| Compound | Symmetry | System | Method | Result | experiment |
|---|---|---|---|---|---|
| B1 YN | - | under +3.38% shear between [001] and [110] | LDA | strain energy Es 6.407 meV atom⁻¹; shear stress τ 4.386 GPa | - |
| Ca2Ag2Bi2Se3S3 | Pm | on the lattice of Sr2Ag2Bi2Se3S3 | HSE06 | calculated smallest direct gap 1.666 eV | - |
| Si3O4 | P21/c | - | rVV10 | mean first-shell distance ⟨R⟩ for the Si site 1.815 Å | - |
| MgCdSi2As4 | I-4, No. 82 | - | PBEsol | elastic stiffness c13 53.55 GPa; elastic stiffness c33 78.57 GPa; elastic stiffness c44 41.34 GPa; Voigt-Reuss-Hill Poisson ratio ν_VRH 0.303; longitudinal wave speed cL in a polycrystal 4.907 km s⁻¹; polycrystalline transverse sound velocity 2.610 km s⁻¹ | - |
| C20H16Br2 | P-1 | at 1.5 GPa | PET-OMat-S+D3(BJ) (machine-learned potential) | volume per atom 9.3 Å³/atom | C20H16Br2 (P-1) at ambient pressure: volume 10.60 Å³/atom (133 K, diffraction) |
| Sr | Im-3m | +0.75% biaxial strain in the (111) plane | LDA | density of states N(E) averaged over approximately EF ± 0.2 eV 1.007 states/eV per atom; ⟨vF⟩ 3.228 10⁵ m/s; strain energy Es 0.588 meV atom⁻¹; mean in-plane stress σ∥ (positive = tensile) 0.275 GPa | - |
| Ba2ZnAsSb | Cmc2_1, No. 36 | - | PBEsol+D3 | hole effective mass (harmonic mean over directions) 0.181 mₑ | - |
| Sc4In3S | Cmmm, No. 65 | - | PET-OMAD-S (machine-learned potential) | formation energy per atom -0.67 eV per atom | - |